Computed values

SevenNet-0 (machine-learned potential) predicts that Ti6O (P-31c) (+2% biaxial strain in the (0001) plane) has a volume per atom of 15.6 A^3/atom. Experiment gives unstrained Ti6O (P-31c) a volume of 15.49 Å³/atom (diffraction).

PET-MAD-S 1.6 (machine-learned potential) predicts that AlInSrF6 (P312, no. 149) has an elastic tensor component C11 of 58.26 GPa, an elastic tensor component C12 of 74.81 GPa, an elastic tensor component C13 of 20.69 GPa, an elastic tensor component C33 of 23.82 GPa and an elastic tensor component C44 of 7.82 GPa.

rev-vdW-DF2 predicts that Sn5Se7 (P-3m1, no. 164) has a theoretical energy band gap of 0.00 eV.

r²SCAN predicts that Ga5N2P3 (R3m, no. 160) has an E_f of -0.33 eV per atom.

r²SCAN gives TaHf5SiC3 (P3m1, no. 156) a DOS near E_F (about ±0.2 eV) of 0.424 states/eV per atom.

GGA-PBEsol gives Ni4RuCo3Si4 (P-1, no. 2) (+2% (100) biaxial strain, out-of-plane dimension fixed) a DOS near E_F (about ±0.4 eV) of 0.824 states/eV per atom, a total energy per atom referenced to zero strain of 13.82 meV/atom and a mean in-plane stress (negative in compression) of 9.655 GPa.

SCAN+rVV10 predicts that TiYBr6 (Fm-3m, no. 225) (remark: doubtful: it includes the strain energy of another functional's geometry) has an E_f of -1.77 eV per atom.

MVS gives SbGaF6 (R-3, no. 148) a theoretical energy band gap of 4.50 eV.